DFT results

* HfTiCN (P4/mmm): DFT-PBEsol room-temperature resistivity 14.8 μΩ cm
* w-BN (P63mc), +2% biaxial strain in the (10-10) plane: revPBE+D3(BJ) (remark: without LO-TO splitting) highest phonon wavenumber at q = 0 (without LO–TO splitting) 1110 cm⁻¹; vs experiment: unstrained BN (hexagonal, AA' stacking, P63/mmc): highest zone-centre phonon = 1366 cm⁻¹ (Raman spectroscopy)
* MgLiBi (F-43m): DFT (LDA) E_form -0.33 eV atom⁻¹
* Pt (Fm-3m): DFT-PBE electronic DOS in a window of about ±0.2 eV centered on the Fermi energy 1.883 states/eV per atom, mean Fermi velocity ⟨vF⟩ 4.063 10⁵ m/s, free-carrier plasma energy averaged over all directions 8.510 eV, ρ × λ (directional average) 3.584 10⁻¹⁶ Ω m²; vs experiment: plasma energy = 5.1 eV